Computed values

Q: What does r2SCAN+rVV10 give for KRe2ON3 (space group No. 6) (treated as non-magnetic)?
A: The theoretical density is 8.34 g/cm³ and the atomisation energy per atom is 5.55 eV/atom.

Q: What does r2SCAN+rVV10 give for Li2(OH)I (space group No. 62)?
A: The theoretical density is 2.82 g/cm³, the decomposition energy ΔE_d (compound minus competing phases) is -21 meV/atom and the atomisation energy per atom is 3.54 eV/atom.

Task: estimate the GGA-PBE result for HfPtBi (space group F-43m).
Answer: magnetic moment per atom 0.0 μB per atom

Q: What does GGA-PBE give for SnTe2S6 (space group No. 147) (treated as non-magnetic)?
A: The cell volume per atom is 30 A^3/atom.

Q: What does r²SCAN give for La2Lu3Pb3 (space group No. 193)?
A: The formation energy per atom is -0.6 eV/atom.

Q: What does r²SCAN give for SrF2 (space group No. 129)?
A: The theoretical density is 4.63 g/cm³, the decomposition energy ΔE_d (compound minus competing phases) is 81 meV/atom and the atomisation energy per atom is 5.33 eV/atom.
In the lab, SrF2 (Fm-3m) shows a cohesive energy of 5.3 eV per atom. In the lab, SrF2 (fluorite, Fm-3m) shows a density of 4.277 g/cm³ (298 K, X-ray).

Task: estimate the r²SCAN result for Ge2SeS3 (space group Pc).
Answer: theoretical density 3.50 g/cm³, decomposition energy ΔE_d (compound minus competing phases) 11 meV/atom and atomisation energy per atom 3.56 eV/atom

Q: What does GGA-PBE give for Rb2VCl6 (space group I4/mmm)?
A: The highest magnetic moment on any atom is 0.90 μB, the magnetisation μ_0M is 0.04 T, the absolute value of the spin polarization at E_F is 100 % and the E(lowest non-FM order) − E(FM) is 1 meV per magnetic atom.

Q: What does r2SCAN linear response give for CuPdCr4S8 (space group No. 216)?
A: The linear-response magnon bandwidth W is 148 meV, the θ_CW (linear response) is 520 K and the mean-field T_C from linear-response exchange parameters is 520 K.

Q: What does GGA-PBE give for HoCoBS (space group No. 129)?
A: The modulus of rigidity (G) is 75 GPa and the Young's modulus is 181 GPa.

Q: What does r²SCAN give for ScFe6Co6 (space group No. 12)?
A: The theoretical density is 7.80 g/cm³, the decomposition energy ΔE_d (compound minus competing phases) is 70 meV/atom, the atomisation energy per atom is 4.81 eV/atom and the density of states at the Fermi energy is 0.34 per eV per atom.

Q: What does r2SCAN+rVV10 give for RbMn2Be2As3 (space group No. 99)?
A: The E(lowest non-FM order) − E(FM) is -446 meV per magnetic atom.

Task: estimate the r²SCAN result for CsRb2(BF4)F2 (space group No. 8).
Answer: magnetic moment per atom 0.0 μB per atom

Q: What does r²SCAN give for GdBi(PO4)2 (space group I-4m2) (remark: the magnetic order is undecided)?
A: The highest magnetic moment on any atom is 6.89 μB, the magnetisation μ_0M is 0.53 T and the E(lowest non-FM order) − E(FM) is 0.0 meV per magnetic atom.

Q: What does r2SCAN+rVV10 give for Ba2Mn3As3F (space group No. 123)?
A: The formation energy per atom is -1.5 eV/atom.

Task: estimate the HSE06 result for Zn2VN3 (space group No. 36).
Answer: calculated bandgap 2.3 eV
Experimentally, Zn2VN3 (alloy, P63mc) has a band gap of 2.15 eV (film, optical transmittance edge).